First-principles data

ordered RbPbP₀.₅As₀.₅ (P3m1, No. 156) by PET-MAD-S 1.6 (machine-learned potential) -> average volume per atom 34 Å³ per atom
IrCu₂Ni (I4/mmm, No. 139) by PET-OMat-S (machine-learned potential) -> average volume per atom 12 Å³ per atom
Si₆H₁₈F₂N₂Pd (C2/m, No. 12) by r2SCAN+rVV10 -> average volume per atom 11 Å³ per atom
Li2Ba2PBi (P-6m2) by r2SCAN meta-GGA -> average volume per atom 29 Å³ per atom
ordered GaTe₀.₅S₀.₅ (P6₃mc, No. 186) by r2SCAN+D3(BJ) -> average volume per atom 26 Å³ per atom
Ba₄Mg₈SnBiAs₆ (I4̄2m, No. 121) by PET-OMat-S (machine-learned potential) -> average volume per atom 27 Å³ per atom
WTa2Al8 (C2/m) by DFT (PBEsol) -> average volume per atom 16 Å³ per atom
Mo₄W₅ (C2/m, No. 12), -3% (001) biaxial strain by DFT (PBEsol) -> average volume per atom 15 Å³ per atom
ZIS (P6₃mc, No. 186) by rev-vdW-DF2 -> average volume per atom 23 Å³ per atom [measured: volume = 22.63 Å³/atom (diffraction)]
In₆WO₁₂ (R3̄, No. 148) by DFT (PBEsol) -> average volume per atom 12 Å³ per atom [measured: volume = 12.19 Å³/atom (diffraction)]
CoNi₅ (C2/m, No. 12) by MACE-MPA-0 (machine-learned potential) -> average volume per atom 11 Å³ per atom
Mo₂Se (P3̄m1, No. 164) by r2SCAN+rVV10 -> average volume per atom 16 Å³ per atom
InAl₅As₃P₃ (P3m1, No. 156), P = 1.5 GPa by DFT (PBEsol) -> average volume per atom 22 Å³ per atom
CoNi₃Cu₄ (R3m, No. 160) by DFT (PBEsol) -> average volume per atom 11 Å³ per atom
ordered Ga₀.₄Al₀.₆P (Cm, No. 8), +0.75% [100] uniaxial strain by DFT (PBEsol) -> average volume per atom 20 Å³ per atom
Sc₆S₂OSe₆ (Imm2, No. 44) by DFT (PBEsol) -> average volume per atom 29 Å³ per atom